First-principles data

Q: What does r²SCAN give for Ag4Al3 [Cm]?
A: The a-axis lattice constant is 5.045 angstrom, the length of lattice vector b is 2.929 angstrom, the cell parameter along the c axis is 15.82 angstrom, the calculated density is 7.319 g/cm^3, the nearest-neighbor distance averaged over all atoms is 2.776 angstrom and the average distance from Al to its 12 nearest neighbors is 2.846 angstrom.

Task: estimate the MVS result for tetragonal yttrium tetraboride [P4/mbm, #127].
Answer: electronic density of states near the Fermi level (within about 0.4 eV) 0.109 states/eV per atom

Task: estimate the GGA-PBEsol result for tetragonal Ag1 Cu1 Sn1 [I4/mmm, #139] (remark: without LO-TO splitting).
Answer: top zone-centre optical mode 183 cm^-1

Task: estimate the r2SCAN+D4 result for a freestanding sheet of tetragonal ytterbium oxide bromide [P4/nmm, #129] (3 monolayers).
Answer: work function Φ 7.1 eV

Q: What does HSE06 give for the (10-10) surface of Sc2AuAl3 [P63/mmc] (4.6 Å film)?
A: The calculated energy band gap is 0.0 eV.

Task: estimate the GGA-PBEsol result for the (10-10) surface of Ba5Ca [P-62m] (12.8 Å film) (remark: doubtful: the cells may differ in a second way, such as a distortion that only some of them made, so their differences needn't come from the stated change).
Answer: work function Φ 2.4 eV

Q: What does r²SCAN give for Nb<sub>Ta</sub> (site 1 of 2) in monoclinic C5 Mo1 Ta2 Zr2 [Cm, #8] (on 1 of 6 sublattice sites)?
A: The substitutional energy is 0.1 eV.

Q: What does r²SCAN give for triclinic ordered KAlSe<sub>1.5</sub>S<sub>0.5</sub> [P1, #1]?
A: The average volume per atom is 29 A^3/atom.

Task: estimate the HSE06 result for In<sub>Ga</sub> in tetragonal Cu2 Ga1 La2 [P4/mbm, #127] (on 1 of 6 sublattice sites) (remark: doubtful: it includes the strain energy of another functional's geometry).
Answer: substitutional energy -0.3 eV

Q: What does HSE06 give for a thin film exposing the (010) face of Pb3 Se5 Sn2 (~9 Å thick ({100} of the parent cubic lattice), outermost Sn replaced by Zn)?
A: The E<sub>vac</sub> − E<sub>CBM</sub> is 4.0 eV.

Measurements on Cu1 Hf1 Sn1 (P63mc) find a = 4.437, c = 6.387 Å (polycrystal, powder X-ray diffraction).
Task: estimate the r²SCAN result for hexagonal Cu1 Hf1 Sn1 [P6<sub>3</sub>mc, #186].
Answer: a-axis lattice constant 4.446 angstrom and cell parameter along the c axis 6.431 angstrom

Task: estimate the r²SCAN result for Nb substituting for Zr in Zr2RuPt3Si4 [P-4m2] (1 in 8).
Answer: electronic density of states near the Fermi level (within about 0.4 eV) 0.284 states/eV per atom